DFT results

MnCo$_4$Al$_2$In (space group Pmmm); r²SCAN (remark: doubtful); net magnetic moment: 0.61 μB/atom
InSb$_4$Te$_7$ (space group P$\bar{3}$m1), biaxially strained by +0.8% in the (0001) plane; OFR2; density of states within about 0.4 eV of the Fermi level: 0.255 states/eV per atom
Ti$_3$MoSi$_4$C$_8$ (space group R3m), P = 3 GPa; r²SCAN; change in volume: -1.452 %
HfTaSTe$_3$ (space group P3m1); LDA; density of states within about 0.2 eV of the Fermi level: 0.645 states/eV per atom
VAu$_4$ (space group C2/m), +3% biaxial (100) strain at constant perpendicular cell length; r²SCAN; net magnetic moment: 0.00 μB/atom; vs experiment: unstrained VAu4 (I4/m): saturation moment per atom 0.2 μB (approximate, one of several experimental values)
L12 Pt3Sn (space group Pm-3m), +5.4% shear strain between [110] and [001]; PBEsol; density of states within about 0.2 eV of the Fermi level: 0.313 states/eV per atom; mean Fermi velocity: 3.010 10⁵ m/s; energy relative to the unstrained cell: 11.40 meV/atom; shear stress: 4.365 GPa
PdSn (space group P6/mmm); LDA; volume: 19.9 Å³/atom; vs experiment: PdSn (Pnma): volume 18.74 Å³/atom (diffraction)
LaCoGe (space group P4/nmm), no spin; PBEsol; lattice constant a: 4.100 Å; lattice constant c: 7.056 Å; density: 7.574 g/cm³; mean distance to the nearest neighbour: 2.597 Å; vs experiment: LaCoGe (P4/nmm): a = 4.194, c = 7.028 Å (diffraction)
Au$_3$Cu (space group Pmmn); EAM (force field); volume: 15.8 Å³/atom; vs experiment: Au3Cu (Pm-3m): volume 15.58 Å³/atom (diffraction)
C$_4$H$_5$ClN$_2$O$_4$ (space group P2$_1$/c), P = 1.5 GPa; HSE06+D3; volume: 9.5 Å³/atom; vs experiment: C4H5ClN2O4 (P21/c) at ambient pressure: volume 10.63 Å³/atom (294 K, diffraction)
NaSr$_2$Pb$_2$B$_3$N$_6$ (space group Fmmm); HSE12; computed band gap: 1.63 eV
Au$_2$HfS$_2$Se (space group C2/m); PET-OMAD-S (machine-learned potential); formation energy: -0.64 eV/atom
Bi$_2$Te$_3$ (space group Fmm2); RPA@r2SCAN; formation energy: -0.22 eV/atom; vs experiment: Bi2Te3 (R-3m): formation enthalpy -18.75 kcal/mol, or -0.1626 eV/atom (298 K, thermochemical measurement)
Ag$_4$Al$_3$ (space group I4mm); EAM (force field); volume: 16.8 Å³/atom
MgSnBi2 (space group P4/mmm, no. 123); r²SCAN; volume: 28.3 Å³/atom
SrAuSn$_2$ (space group Cmcm), uniaxial ε_[100] = +2%, ε$_⊥$ = 0; vdW-DF3-opt1; density of states within about 0.2 eV of the Fermi level: 0.367 states/eV per atom
Pt2Pb3 (space group P-3m1); LDA; lowest optical phonon at the zone centre (negative if imaginary): 43.47 cm⁻¹
C$_{10}$H$_8$Br$_2$Cl$_2$N$_2$Pt (space group P$\bar{1}$); r²SCAN (remark: doubtful: it includes the strain energy of another functional's geometry); formation energy: -0.15 eV/atom
Co$_3$Zn$_2$Sn (space group P$\bar{3}$m1), at the lattice parameters of Co$_3$Zn$_2$Ge; r²SCAN; mean distance to the nearest neighbour: 2.400 Å; mean distance from the Sn site to its 8 nearest neighbours: 2.461 Å
tetragonal lithium aluminum selenide LiAlSe2 (space group I-42d, #122), -1.6% uniaxial deformation along [100]; DD-RSH-CAM; computed smallest direct gap: 4.593 eV; vs experiment: unstrained LiAlSe2 (Pna21): band gap 3.6 eV (powder, optical band gap)
ZrCdMg2 (space group P4/mmm); HSE06; elastic constant C13: 45.61 GPa; elastic constant C33: 95.18 GPa; elastic constant C44: 54.44 GPa; Poisson's ratio (Hill average): 0.321
CaSc$_2$O$_4$ (space group Pnma), +1.5% strain applied along the [010] axis; rigid-ion Morse (force field); energy relative to the unstrained cell: 2.273 meV/atom; uniaxial stress, positive in tension: 4.071 GPa
ordered Hf$_{2.5}$Ti$_{1.5}$Ta$_3$ (space group Pm); PET-OMat-S (machine-learned potential); lowest optical phonon at the zone centre (negative if imaginary): 51.35 cm⁻¹
NbCo$_2$Al$_5$ (space group I4/mmm); PBEsol; density of states within about 0.2 eV of the Fermi level: 0.187 states/eV per atom
WMoRuNi (space group Pmm2), -1.6% uniaxial strain along [010]; PBEsol; density of states within about 0.2 eV of the Fermi level: 0.934 states/eV per atom; mean Fermi velocity: 3.411 10⁵ m/s; energy relative to the unstrained cell: 4.180 meV/atom; uniaxial stress, positive in tension: -6.100 GPa
Mn$_2$Pd$_3$Al (space group P4mm), magnetic ordering: ferromagnetic; r²SCAN; net magnetic moment: 1.39 μB/atom
Pb$_2$RuTaO$_6$ (space group P4/mmm); r2SCAN+SOC; density of states within about 0.2 eV of the Fermi level: 0.214 states/eV per atom; largest spin moment on one atom: 0.770 μB; largest orbital moment on one atom, in size: 0.011 μB
Ti$_3$Ni$_3$Ge$_2$Si (space group Imm2); SevenNet-l3i5 (machine-learned potential); volume: 14.6 Å³/atom
MgNi$_5$Sn (space group P4/mmm), at the lattice parameters of MgPd$_5$Sn; PBEsol+SOC; density of states within about 0.2 eV of the Fermi level: 1.302 states/eV per atom; largest spin moment on one atom: 0.361 μB; largest orbital moment on one atom, in size: 0.039 μB
Co$_5$Ni$_3$ (space group I$\bar{4}$m2); HSEsol; computed band gap: 0.00 eV
β-Zn$_2$V$_2$O$_7$ (space group C2/m); PBE0; computed smallest direct gap: 4.419 eV
SrCa2Te3 (space group C2/m), C2/m order; r²SCAN; hole mass (harmonic mean over directions): 0.361 m_e; energy relative to the Immm order: -2.686 meV/atom